Calculations on NaCl-type lithium hydride with r²SCAN yield an electronic part of the relative permittivity (ε_el) of 3.89. In experiments on it, the electronic permittivity is 3.6 (NaCl type, infrared reflectivity oscillator fit).

With B3LYP, we obtain for rock salt rubidium iodide an electronic part of the relative permittivity (ε_el) of 2.52. As measured, it has an electronic permittivity of 2.63 (rock-salt, square of optical refractive index).

Calculations on monoclinic barium neodymium titanium oxide (BaNd2Ti3O10) in P21/m, no. 11 (cell and ions relaxed in r2SCAN+rVV10) with r²SCAN (remark: it relaxed far from the starting structure) yield an electronic part of the relative permittivity (ε_el) of 4.91.

With revPBE, we obtain for sillenite-type Bi12GeO20 an electronic part of the relative permittivity (ε_el) of 5.99.

With r²SCAN+D3, we obtain for BaZnP2O7 in P-1 an electronic part of the relative permittivity (ε_el) of 2.87.

Calculations on NaCl-type lithium iodide with HSE06+D3 yield an electronic part of the relative permittivity (ε_el) of 4.13. In the lab, it shows an electronic permittivity of 3.8 (tabulated).

Calculations on CdCl2-type cobalt dichloride with HSE06+D3 (remark: D3 may have made this false) yield an electronic part of the relative permittivity (ε_el) of 3.45.

Calculations on CaC2-type barium dioxide with HSEsol yield an electronic part of the relative permittivity (ε_el) of 3.31.

Calculations on monoclinic CaSnSiO5 in C2/c, no. 15 (crystal structure from r2SCAN with D4 dispersion) with r²SCAN yield an electronic part of the relative permittivity (ε_el) of 3.21.

With PBE+D3, we obtain for orthorhombic cesium lead tribromide an electronic part of the relative permittivity (ε_el) of 4.36.

With HSE06+D3, we obtain for tetragonal AGS an electronic part of the relative permittivity (ε_el) of 5.77. When it is measured, the electronic permittivity is 5.7 (optical reflectivity).

Calculations on trigonal bismuth telluride iodide in P3m1, no. 156 with BLYP (remark: it relaxed far from the starting structure) yield an electronic part of the relative permittivity (ε_el) of 5.71. As measured, BiTeI (P3m1) has an electronic permittivity of 19 (in the basal plane).

With revPBE+D3, we obtain for Bi4Si3O12 in I-43d an electronic part of the relative permittivity (ε_el) of 4.29.

Calculations on rhombohedral strontium chromium oxide (Sr3Cr2O8) in R-3m, no. 166 (based on the r²SCAN + U crystal structure) with r²SCAN+U with independent particles and G0W0's gap yield an electronic part of the relative permittivity (ε_el) of 4.47.

With r²SCAN+U+rVV10 with independent particles and HSE06's gap, we obtain for CdI2-type cobalt dibromide (at the r2SCAN+U+rVV10 geometry) an electronic part of the relative permittivity (ε_el) of 4.13.

With HSE06, we obtain for ZnTe in F-43m an electronic part of the relative permittivity (ε_el) of 7.35. Experiment gives ZnTe (F-43m) an electronic permittivity of 7.28 (300 K).

With B3LYP, we obtain for alpha-SnS in Pnma an electronic part of the relative permittivity (ε_el) of 6.80. In experiments on it, the electronic permittivity is 14 (single crystal, along c, 300 K, oscillator fit to polarised far-infrared reflectivity).

With r²SCAN, we obtain for layered perovskite neodymium dititanate an electronic part of the relative permittivity (ε_el) of 5.08.

Calculations on BaLa2ZnO5 in I4/mcm (on the r2SCAN+rVV10 structure) with r²SCAN yield an electronic part of the relative permittivity (ε_el) of 4.47.

With B3LYP, we obtain for rhombohedral beryllium orthosilicate in R-3, no. 148 an electronic part of the relative permittivity (ε_el) of 2.68.

Calculations on orthorhombic BT4 in Pmmn, no. 59 with r²SCAN0 yield an electronic part of the relative permittivity (ε_el) of 4.51.

Calculations on rock-salt CaO in Fm-3m with PBE yield an electronic part of the relative permittivity (ε_el) of 3.79. In experiments on it, the electronic permittivity is 3.4 (square of refractive index).

Calculations on orthorhombic terbium manganite with HSEsol yield an electronic part of the relative permittivity (ε_el) of 4.90. Experiment gives TbMnO3 (Pnma) an electronic permittivity of 5.7 (single crystal, along b, ellipsometry at 23-42 K).

Calculations on cubic SrF2 in Fm-3m (on the r2SCAN structure) with r²SCAN with independent particles and r²SCAN's gap yield an electronic part of the relative permittivity (ε_el) of 2.23. In the lab, SrF2 (Fm-3m) shows an electronic permittivity of 2.07 (fluorite, 80 K).